First-principles data

| compound | space group | case | lab value | theory | remark | result |
|---|---|---|---|---|---|---|
| monoclinic ordered AgIn0.5Ga0.5O2 | #12 | - | - | r²SCAN+D3(BJ)-ATM | - | electron band mass 0.32 m0 |
| rhombohedral ordered GaSe0.5S0.5 | #160 | under 6 GPa | - | optB88-vdW | - | volume 21 Å3/atom |
| MgZnO2 | P3m1 | -3% biaxial strain in the (10-10) plane | - | vdW-DF-cx | - | volume 9 Å3/atom |
| rhombohedral Pb5C2Ge2Sn | #160 | - | - | r²SCAN | - | density 8.549 g/cc; average nearest-neighbour interatomic distance 2.558 Å; lattice parameter a 3.615 Å; lattice parameter c 68.18 Å; average Pb-site bond length (first coordination sphere) 2.564 Å |
| hexagonal Al2Ta | #191 | - | - | GGA-PBE | - | density of electronic states g(E) within roughly 0.2 eV on either side of the Fermi level 0.649 states/eV per atom; average v_F 4.102 10⁵ m/s |
| molybdenum trioxide | - | two-dimensional (2D) nanosheet, +1.2% in-plane biaxial strain | - | GGA-PBE | - | electron affinity χ 6.7 eV |
| orthorhombic HfV3O8 | #25 | - | - | GGA-PBE | - | heat of formation -2.5 eV per atom |
| tetragonal MgAg2SnS4 | #82 | - | - | GGA-PBEsol | - | volume 23 Å3/atom |
| c-boron phosphide | - | - | band gap 2.1 eV (zincblende, 300 K) | PBE0 | - | calculated band-gap energy 2.7 eV |
| RuB2 | Pmmn | - | volume 8.97 Å³/atom (diffraction) | GGA-PBEsol | - | volume 9 Å3/atom |
| rhombohedral ScIn2GaO6 | #146 | - | - | GGA-PBEsol | - | volume 12 Å3/atom |
| rhombohedral ordered In1.5Ga0.5S3 | #146 | ε_biax = +1.5% in the (0001) plane | - | r²SCAN | - | calculated band-gap energy 0.8 eV |
| monoclinic Sc2Ga2SiO8 | #12 | - | - | GGA-PBEsol | - | volume 12 Å3/atom |
| monoclinic BaAl2ZrO6 | #11 | - | - | rigid-ion Morse (force field) | - | volume 13 Å3/atom |
| tetragonal ZrWO5 | #107 | - | - | RPBE | doubtful | electron band mass 0.46 m0 |
| rhombohedral ordered Ta0.5Nb0.5C | #166 | ε_biax = +2.4% in the (0001) plane | - | GGA-PBE | - | volume 12 Å3/atom |
| magnesite (MgCO3) | R-3c | - | - | GGA-PBE | - | electron band mass 1.18 m0 |
| orthorhombic ordered ZnSe0.2Te0.8 | #44 | - | - | Stillinger-Weber (force field) | - | volume 27 Å3/atom |
| monoclinic Ti2SiO6 | #5 | -2% uniaxial deformation along [001] | - | GGA-PBEsol | - | volume 16 Å3/atom |
| trigonal strontium magnesium niobate | #164 | under uniaxial strain of +1% in the [11-20] direction, other dimensions fixed | - | SevenNet-l3i5 (machine-learned potential) | - | E_strain 0.929 meV atom⁻¹; axial stress under uniaxial loading (tensile positive) 2.209 GPa |
| tetragonal TiMoIr3Co3 | #115 | - | - | revTPSS | doubtful: it includes the strain energy of another functional's geometry | heat of formation -0.3 eV per atom |
| monoclinic MnZnTe2 | #8 | ε_biax = +0.75% in the (010) plane | - | MACE-MPA-0 (machine-learned potential) | - | volume 32 Å3/atom |
| rhombohedral ordered InSe0.5S0.5 | #160 | under 6 GPa | - | PBE+D3(BJ) | without LO-TO splitting | ω_max(Γ) 291 cm-1 |
| hexagonal Cs2Zn3N2Se | #191 | - | - | GGA-PBE | - | heat of formation -0.2 eV per atom |
| tetragonal TiNbN2 | #141 | - | - | GGA-PBEsol | - | density of electronic states g(E) within roughly 0.2 eV on either side of the Fermi level 0.439 states/eV per atom; energy relative to the Pmm2 phase -117.6 meV atom⁻¹ |
| hexagonal titanium aluminum carbide 312 | #194 | ε_biax = +0.5% in the (0001) plane | - | GGA-PBEsol | - | strain component in the direction normal to (0001) -0.236 % |
| orthorhombic TaCoSi2 | #47 | - | - | PET-OMat-S (machine-learned potential) | - | lowest ω_opt(Γ) (< 0 if imaginary) -54.00 cm-1 |
| tetragonal Bi2RuAlO6 | #87 | - | - | LAK | - | density of electronic states g(E) within roughly 0.2 eV on either side of the Fermi level 0.405 states/eV per atom; spin polarization near the Fermi level -96.51 %; largest on-site spin moment 0.779 Bohr magnetons |
| Na2WO4 | Fd-3m | - | volume 13.59 Å³/atom (298 K, diffraction) | PET-OMAD-S (machine-learned potential) | - | volume 14 Å3/atom |
| monoclinic NbHf3O8 | #10 | - | - | GGA-PBE | - | heat of formation -3.3 eV per atom |
| orthorhombic ordered Sn0.5Ge0.5O2 | #65 | - | - | GGA-PBEsol | - | largest O–ligand distance in the first coordination shell 2.080 Å |
| tetragonal CaCoNiP2 | #119 | - | - | GGA-PBE | - | magnetic moment 0.2 μB per atom |